DFT results

Task: estimate the GGA-PBE result for intermetallic ZrLi (P4/nmm, tetragonal).
Answer: electronic density of states near the Fermi level (within about 0.2 eV) 0.718 states/eV per atom and avg. Fermi velocity vF 2.583 10⁵ m/s

Q: What does GGA-PBE give for ZnBi2SnO6 (R3)?
A: The mh* (harmonic average over directions) is 2.340 m_e.

Q: What does GGA-PBEsol give for GaAlAsSb (Pmm2, orthorhombic)?
A: The ΔEf is -0.2 eV/atom.

Task: estimate the SevenNet-0+D3(BJ) (machine-learned potential) result for the copper indium aluminum oxide Cu2InAlO4 (Imm2, orthorhombic) (under biaxial strain of -1% in the (100) plane).
Answer: strain-induced change in total energy 2.547 meV atom⁻¹ and mean in-plane stress (negative in compression) -3.433 GPa

Measurements on SrRuO3 (Pnma) find a volume of 12.08 Å³/atom (diffraction).
Q: What does SevenNet-0 (machine-learned potential) give for monostrontium ruthenate (Imma, orthorhombic)?
A: The mean atomic volume is 13 Å3/atom.

Q: What does HSE06@PBE give for AgAlO2 (P63/mmc) (+1.5% biaxial strain in the (0001) plane, other dimensions held)?
A: The calculated direct gap Eg,dir is 4.258 eV.

Q: What does HSE06 hybrid DFT give for KCrAs2S7 (C2, monoclinic) (under biaxial strain of +2.4% in the (001) plane)?
A: The largest atomic spin magnetic moment is 2.951 μ_B.

Q: What does MACE-MPA-0 (machine-learned potential) give for Ba2TiSnO6 (Pmm2) (-0.75% biaxial strain in the (001) plane)?
A: The mean atomic volume is 14 Å3/atom.

Task: estimate the r2SCAN meta-GGA result for NbAs (P-6m2).
Answer: second-order elastic constant C33 352.8 GPa and second-order elastic constant C44 170.6 GPa

Q: What does PBE+D3(BJ)-ATM give for the platinum tin telluride Pt2SnTe6 (P-3m1, trigonal)?
A: The mean atomic volume is 26 Å3/atom.

Task: estimate the GGA-PBE result for intermetallic Co2Ag2AlBi (P3m1, trigonal).
Answer: mean atomic volume 19 Å3/atom

Task: estimate the MACE-MPA-0 (machine-learned potential) result for the thallium potassium lead iodide TlKPb2I6 (P4/mmm, tetragonal).
Answer: ΔEf -0.9 eV/atom

Task: estimate the HSE06@PBE result for WMo3Se8 (Pmm2) (+0.75% uniaxial strain along [100]).
Answer: calculated direct gap Eg,dir 1.545 eV

Task: estimate the GGA-PBEsol result for caesium hexafluorogermanate (Fm-3m, cubic).
Answer: minimum optical phonon frequency ω_min at the Γ point (imaginary modes negative) 58.96 1/cm, average high-frequency dielectric constant 2.107, directionally averaged long-wavelength refractive index 1.452 and birefringence (ne − no) 0.000

Task: estimate the PET-OMat-S (machine-learned potential) result for the tungsten molybdenum boride WMoB (P3m1, trigonal).
Answer: B0 261 GPa

Task: estimate the r2SCAN meta-GGA result for In3Na5O4 (P2).
Answer: mean atomic volume 19 Å3/atom